Ta5Zr3C8 in #166 (+1.6% uniaxial strain along [0001]) was studied in rSCAN, where its computed bandgap equals 0.0 eV.
TiGe2O6 in C222 (on the lattice of TiSi2O6) was studied in GGA-PBE (remark: doubtful), where its computed bandgap equals 4.4 eV.
Within GGA-PBE, PbHfBa2O6 in #123 (+3% biaxial strain in the (001) plane) is found to have a computed bandgap of 0.1 eV.
AlBN2 in #187 was studied in B3PW91, where its computed bandgap equals 3.9 eV.
Ti4CrMoN6 in C2/m was studied in HSE, where its computed bandgap equals 0.0 eV.
Within PBE0@PBE, wurtzite aluminum nitride (on the lattice of GaN) is found to have a computed bandgap of 5.5 eV. Experimentally, unstrained AlN (wurtzite, P63mc) has a band gap of 6.2 eV (300 K, direct).
STO in #74 (-2.4% biaxial strain in the (001) plane) was studied in LDA, where its computed bandgap equals 2.0 eV. Experiment gives unstrained SrTiO3 (perovskite, Pm-3m) a band gap of 3.27 eV.
Within HSE03, SrTaSbO6 in F-43m (on the lattice of CaTaSbO6) is found to have a computed bandgap of 4.6 eV.
Within AM05, LiH in Fm-3m (+2% biaxial strain in the (001) plane) is found to have a computed bandgap of 2.6 eV.
ZrSe2 in P42/nmc was studied in SCAN, where its computed bandgap equals 0.8 eV. Experimentally, ZrSe2 (phase not stated) has a band gap of 1.2 eV (single crystal, 298 K, indirect, E perpendicular to c, optical transmission).
rubidium hafnium chloride in #225 (on the lattice of Cs2HfCl6) was studied in r²SCAN, where its computed bandgap equals 4.6 eV.
AlInN2 in #156 (+1.5% uniaxial strain along [0001]) was studied in HSEsol, where its computed bandgap equals 1.4 eV. When Al0.5In0.5N (alloy, wurtzite, P63mc) is measured, the optical gap is 2.56 eV (film, sputtered on sapphire, degenerate n-type 10^20-10^21 cm-3, Burstein-Moss shifted).
Within HSEsol, magnesium germanium nitride in #166 (-0.8% uniaxial strain along [0001]) is found to have a computed bandgap of 3.5 eV. When MgGeN2 (Pna21) is measured, the band gap is 4.28 eV (film, optical transmittance).
In2MgGeO6 in #187 (at 4 GPa) was studied in HSE06@PBE, where its computed bandgap equals 1.6 eV.
magnesium telluride in #225 was studied in AM05, where its computed bandgap equals 0.5 eV. As measured, MgTe (phase not stated) has a band gap of 3.49 eV.
silver chromium diselenide in #160 was studied in PBE0, where its computed bandgap equals 1.6 eV. In the lab, it shows a band gap of 0.5 eV (ordered layered phase, single crystal, optical conductivity from reflectivity).
GaGeSbSe4 in #119 was studied in r²SCAN, where its computed bandgap equals 0.0 eV.
In2Ga3AlN6 in Cm (-1.2% biaxial strain in the (100) plane) was studied in HSE06@PBE, where its computed bandgap equals 2.1 eV.
Within HSE06@PBE, SnCdO2 in #99 (at 2 GPa) is found to have a computed bandgap of 0.8 eV.
Within HSE, Sc2GaAl3N6 in C2/m (C2/m order with 57% unlike pairs) is found to have a computed bandgap of 3.0 eV.
Nb2Ti3N5 in #166 (-1.2% biaxial strain in the (10-10) plane) was studied in PW91, where its computed bandgap equals 0.0 eV.
Within B3PW91, HgCd3S3Se in #6 (+3% uniaxial strain along [001]) is found to have a computed bandgap of 1.5 eV.
Within GGA-PBE, gamma-platinum dibismuthide (+2.4% biaxial strain in the (0001) plane, other dimensions held) is found to have a computed bandgap of 0.0 eV. Measurements on unstrained PtBi2 (trigonal layered, P31m) find a band gap of 0 eV (metallic, no gap).
BaTiO3 in Pm-3m (on the lattice of PbTiO3) was studied in HSE, where its computed bandgap equals 3.3 eV. Experimentally, unstrained BaTiO3 (Pm-3m) has a band gap of 3.41 eV (thermal gap from high-temperature equilibrium conductivity (above 600 C), conductivity minimum vs PO2).
Mg2GeSiO6 in Cc (+3% shear strain between [100] and [010]) was studied in RPBE, where its computed bandgap equals 3.8 eV.
AlGaIn2P4 in #115 (-0.5% biaxial strain in the (001) plane) was studied in HSE06@PBE, where its computed bandgap equals 2.1 eV. Experiment gives unstrained Al0.25Ga0.25In0.5P (alloy, F-43m) a band gap of 2.25 eV (disordered alloy, at direct-indirect crossover composition).
Within HSE06@PBE, BaLiB3S6 in #9 is found to have a computed bandgap of 3.9 eV.
TaNbO5 in Cm was studied in GGA-PBE (remark: doubtful: it relaxed to a cell whose proportions differ from the given one's by over 8%), where its computed bandgap equals 2.9 eV.
Sn3Si3N8 in #6 was studied in HSE06@PBE, where its computed bandgap equals 2.8 eV.
Within LDA+SOC, cesium chloride in #194 is found to have a computed bandgap of 4.3 eV. In the lab, CsCl (Pm-3m) shows a band gap of 8.0 eV.
Within PBE+D3(BJ), a nanosheet of Bi2STe2 is found to have a computed bandgap of 1.2 eV.
Within PBEsol+U, Li2TiWO6 in R3 (-2.25% uniaxial strain along [0001], other dimensions held) is found to have a computed bandgap of 2.9 eV.